Calculated properties

We ran HSE06 on Fe2Co (space group P-3m1, no. 164) ((0001) plane strained biaxially by +3%) and found that its V/N is 12 Å3/atom. When Na3HF2 (space group Immm, no. 71) (+1.6% uniaxial strain parallel to [001]) is calculated with r2SCAN, the V/N is 13 Å3/atom. We ran r2SCAN+rVV10 on NaCd2ScSe3S (space group Cm) and found that its V/N is 28 Å3/atom. When Cd2HgSeTe2 (space group C2, no. 5) is calculated with r2SCAN, the V/N is 30 Å3/atom. When CsScS2 (space group P63/mmc) is calculated with r2SCAN+D3(BJ)-ATM, the V/N is 26 Å3/atom. When MgZnO2 (space group R3m, no. 160) ((0001) plane strained biaxially by -2%) is calculated with PET-MAD-S 1.6 (machine-learned potential), the V/N is 12 Å3/atom. We ran HSE06 on Fe2Sb (space group P4/nmm, no. 129) and found that its V/N is 17 Å3/atom. We ran PET-MAD-S 1.6+D3(BJ) (machine-learned potential) on paraelectric BaAl2O4 (+1.5% uniaxial strain parallel to [1-100]) and found that its V/N is 15 Å3/atom. Measurements on unstrained BaAl2O4 (P6322) find a volume of 14.82 Å³/atom (diffraction). When PtPdSi4 (space group P4/mmm, no. 123) (15 GPa) is calculated with r2SCAN+SOC, the V/N is 15 Å3/atom. When Pb3Si2Ge (space group Cm, no. 8) is calculated with HSE06, the V/N is 30 Å3/atom. When Hf2TiNbN4 (space group P2/m, no. 10) is calculated with MACE-MPA-0 (machine-learned potential), the V/N is 11 Å3/atom. When MgCdZn2Se4 (space group Amm2, no. 38) is calculated with r2SCAN, the V/N is 25 Å3/atom. We ran r2SCAN on TiB3N4 (space group Pm) and found that its V/N is 8 Å3/atom. When Pd2CuSn4 (space group R-3m, no. 166) ((10-10) plane strained biaxially by -0.8%) is calculated with MACE-MPA-0 (machine-learned potential), the V/N is 21 Å3/atom. When MgRuGa (space group Pmmm, no. 47) ((100) plane strained biaxially by +1.6%) is calculated with optB88-vdW, the V/N is 19 Å3/atom. When Sn3Ge5 (space group P-4m2, no. 115) ((110) plane strained biaxially by -0.75%) is calculated with PET-MAD-S 1.6 (machine-learned potential), the V/N is 27 Å3/atom.